First-principles data

We ran DFT-PBEsol on CoNiAl2 (P4/mmm, no. 123) (remark: doubtful) and found that its magnetization M is 0.12 μB/atom.
We ran PET-OMat-S (machine-learned potential) on neutral Co_Ta in half-Heusler TaCoSb (24-atom simulation cell, with respect to the elemental phases) and found that its E_f is -1.40 eV.
When neutral v_N (next to 1 Al) in GaAlNAs (P3m1, no. 156) (simulation box of 36 atoms) is calculated with DFT-PBE, the density of states within about 0.4 eV of the Fermi energy is 0.179 states/eV per atom.
We ran DFT-PBEsol on the (001) surface of orthorhombic CrB (d_slab = 10.1 Å) and found that its mean nearest-neighbour distance is 1.936 Å, its height difference between the highest and lowest nuclei in the film is 8.684 Å and its separation of the closest pair of atoms is 1.739 Å.
When rocksalt KH is calculated with revPBE, the computed electronic band gap is 3.66 eV.
When a freestanding sheet of molybdite (MoO3) (thickness 1 layer) is calculated with r2SCAN+rVV10, the conduction-band effective mass is 0.64 m0.
We ran PET-OMAD-S (machine-learned potential) on KLuS2 (R-3m, no. 166) and found that its formation enthalpy is -1.75 eV atom⁻¹.
We ran DFT-r2SCAN on rocksalt LiI and found that its average volume per atom is 27.3 Å3/atom. When LiI (Fm-3m) is measured, the volume is 27.00 Å³/atom (diffraction).
We ran DFT-PBE on Mn3Pt (P63/mmc) and found that its N(E_F) is 0.456 states/eV per atom.
When Ag_Mg in Mg2Al5 (I4/mmm, no. 139) (1/10 substitution) is calculated with MACE-MPA-0 (machine-learned potential), the substitution energy is -0.18 eV.
We ran DFT (LDA) on the (100) surface of Au4O3S3 (C2, no. 5) (d_slab = 17.1 Å) and found that its ionization energy is 6.05 eV.
When Fe_Al in Ti3W3Al2C4 (P-3m1, no. 164) (25% Fe doping) is calculated with PW91, the density of states within about 0.4 eV of the Fermi energy is 0.422 states/eV per atom, the degree of spin polarisation around E_F is -2.68 %, the total magnetization of the cell is 1.319 μB and the largest local magnetic moment (spin contribution) is 1.587 μB.